Simulation summary

At the GGA-PBEsol level, Ru2P [Fm-3m] (remark: without LO-TO splitting) shows a highest-frequency Γ mode without LO–TO splitting of 369 1/cm.
At the GGA-PBEsol level, hexagonal LiO shows a theoretical minimum direct band gap of 2.151 eV. Experiment gives it an optical gap of 3.0 eV (powder, 295 K, UV/Vis diffuse reflectance).